DFT results

Task: estimate the HSE06 result for ordoñezite (zinc antimonate).
Answer: computed minimum direct band gap 2.77 eV
When it is measured, the band gap is 3.38 eV (tri-rutile, single crystal, optical absorption).

Task: estimate the r²SCAN+rVV10 result for ordered Mg0.5Zn0.5O (Pnma, orthorhombic).
Answer: computed minimum direct band gap 2.96 eV
As measured, Mg0.5Zn0.5O (alloy, P63mc) has a band gap of 4.5 eV (film).

Q: What does HSE06 give for spinel manganese thiochromite (Fd-3m, cubic)?
A: The computed minimum direct band gap is 2.58 eV.

Q: What does HSE06 give for the titanium tungsten oxide Ti4WO11 (C2/m, monoclinic)?
A: The computed minimum direct band gap is 3.76 eV, the crystal density is 4.55 g/cm³ and the energy relative to competing phases is 27 meV/atom.

Task: estimate the HSE06 result for the magnesium cadmium arsenide MgCd2As2 (I4_1/acd, tetragonal).
Answer: computed minimum direct band gap 0.84 eV

Task: estimate the HSE06 result for YSbO4 (C2/c, monoclinic).
Answer: computed minimum direct band gap 4.24 eV

Task: estimate the HSE06 result for Zn4Sb7AsO16 (Pm, monoclinic).
Answer: computed minimum direct band gap 3.56 eV

Q: What does HSE06 give for Ag2Ba3Si2Te8 (I-42d, tetragonal)?
A: The computed minimum direct band gap is 1.49 eV.

Task: estimate the HSE06 result for Al4Si3O12 (Pmma, orthorhombic).
Answer: computed minimum direct band gap 6.16 eV, crystal density 3.58 g/cm³ and energy relative to competing phases 144 meV/atom

Q: What does r²SCAN+rVV10 give for InGe3SbTe5 (R3m, rhombohedral)?
A: The computed minimum direct band gap is 0.13 eV.

Task: estimate the HSE06 result for the gallium titanium oxide Ga2Ti2O7 (I4/m, tetragonal).
Answer: computed minimum direct band gap 3.76 eV

Q: What does HSE06 give for SrCdInSbO6 (R3)?
A: The computed minimum direct band gap is 3.36 eV, the bandgap calculated with spin–orbit coupling (SOC) is 3.31 eV, the crystal density is 6.37 g/cm³ and the energy relative to competing phases is 36 meV/atom.

Task: estimate the HSE06 result for the calcium osmium oxide CaOs2O6 (P-31m, trigonal).
Answer: computed minimum direct band gap 2.54 eV and bandgap calculated with spin–orbit coupling (SOC) 2.23 eV

Task: estimate the r²SCAN+U result for Co3Cm5NbO13 (P2_1, monoclinic).
Answer: computed minimum direct band gap 2.16 eV

Q: What does HSE06 give for intermetallic Y3Au3Bi4 (I-43d, cubic)?
A: The computed minimum direct band gap is 0.92 eV.

Q: What does r²SCAN+U give for KNaNi2O4 (P21/c)?
A: The computed minimum direct band gap is 0.95 eV.